DFT results

(10-10) lonsdaleite silicon surface, 10.0-Å-thick slab passivated with hydrogen | HSEsol | ionization potential 5.0 eV
In2AlPSb2 [Cm], (010) surface, 6.6 Å film | DFT (LDA) | ionization potential 5.1 eV
monoclinic Mo1 S6 Se2 W3 [Cm], sheet, layer count 2 | PBE+D3(BJ) (remark: doubtful) | ionization potential 5.6 eV
(1 1 0) cubic gallium(III) phosphide surface, d_slab = 5.8 Å | DFT-r2SCAN | ionization potential 5.6 eV [experiment: ionisation energy 6.01 eV ((110) face)]
Sc2 Se1 Te2, sheet | DFT-PBE (remark: doubtful) | ionization potential 5.4 eV
(0001) rhombohedral Al1 Ga1 O3 surface [R-3], d_slab = 8.8 Å | HSE06@PBE | ionization potential 8.0 eV
(0001) β-silicon nitride surface, d_slab = 4.4 Å | HSE06@PBE | ionization potential 6.8 eV
orthorhombic HZO (HfZrO4) [Cmmm], (1 0 0)-oriented surface, d_slab = 13.7 Å | DFT-PBEsol | ionization potential 7.4 eV
monoclinic S7 Se1 Sn4 [Cm], sheet, layer count 2 | r²SCAN+rVV10 (remark: doubtful) | ionization potential 6.7 eV
hafnia (HfO2), (100) film, with a thickness of about 10 Å | HSE06@PBE | ionization potential 9.0 eV
(0001) corundum-type gallium(III) oxide surface, d_slab = 13.5 Å | DFT-PBEsol | ionization potential 6.9 eV
(11-20) rhombohedral Pb1 Se2 Sn1 surface [R-3m], d_slab = 13.0 Å | DFT-r2SCAN | ionization potential 4.6 eV
hexagonal barium chloride (BaCl2) [P-62m], (10-10)-oriented surface, d_slab = 6.9 Å | DFT-PBEsol | ionization potential 7.5 eV
tin(IV) sulfide (SnS2), P at the S position in a sheet, 1 in every 24 substituted | DFT-HSE06 (remark: doubtful) | ionization potential 7.0 eV
HgI2-type zinc dichloride, sheet, layer count 5 | HSE06@PBE | ionization potential 8.7 eV
rhombohedral Se2 Sn1 Zn1 [R3m], sheet, layer count 2 | DFT (LDA) (remark: doubtful) | ionization potential 6.3 eV
rhombohedral Mo1 Se1 Te1 [R3m], sheet, layer count 3 | HSE06@PBE (remark: doubtful) | ionization potential 3.7 eV
wurtzite CdSe [P63mc], (10-10) surface, 15.2 Å film | DFT-r2SCAN | ionization potential 6.0 eV [experiment: CdSe (wurtzite, P63mc): ionisation energy 6.5 eV]
(0 1 0) monoclinic Bi1 Br1 Cd1 S2 surface [C2/m], d_slab = 4.0 Å | DFT-PBEsol | ionization potential 6.3 eV
orthorhombic tridymite (silicon dioxide) [C2221], (1 1 0)-oriented surface, d_slab = 13.2 Å | DFT-r2SCAN | ionization potential 6.6 eV [experiment: SiO2 (amorphous): ionisation energy 9.4 eV]
orthorhombic Cl1 In2 N1 [Pmn21], sheet, 1L | HSE06@PBE | ionization potential 6.1 eV
Ge4 H1, sheet | DFT-PBE | ionization potential 4.4 eV
(11-20) trigonal Cd1 S2 Zn1 surface [P3m1], d_slab = 5.9 Å | DFT-PBE | ionization potential 6.1 eV
akimotoite (magnesium metasilicate) [R-3], (0001)-oriented surface, d_slab = 13.7 Å | HSE06@PBE | ionization potential 6.5 eV
beta-Ge3N4 [P63/m], (0001) surface, 7.8 Å film | PBEsol+D3(BJ) | ionization potential 5.8 eV
BeSnAs2 [R3m], (11-20) surface, 8.0 Å film | DFT (LDA) | ionization potential 5.1 eV
(0 1 0) orthorhombic Al1 As2 Ga2 Sb1 surface [Imm2], d_slab = 10.3 Å | HSEsol | ionization potential 5.2 eV
2H-WTe2 [P63/mmc], sheet, 2 layers | DFT-HSE06 | ionization potential 5.0 eV
LiF [Fm-3m], (110) surface, 21.3 Å film | HSE06@PBE | ionization potential 9.0 eV [experiment: LiF (Fm-3m): ionisation energy 12 eV (approximate value, top of F 2p valence band)]
hexagonal titanium(IV) sulfide (TiS2) [P63/mmc], sheet, 1L | DFT-HSE06 | ionization potential 7.4 eV
monoclinic zirconium titanate (ZrTiO4) [P21], (0 0 1)-oriented surface, d_slab = 10.3 Å | DFT-PBE | ionization potential 4.3 eV
(1 0 0) orthorhombic Al1 As2 Ga2 N1 surface [Imm2], d_slab = 7.4 Å | DFT-PBEsol (remark: doubtful: the k-points may have missed a band edge, or a crossing of bands) | ionization potential 4.7 eV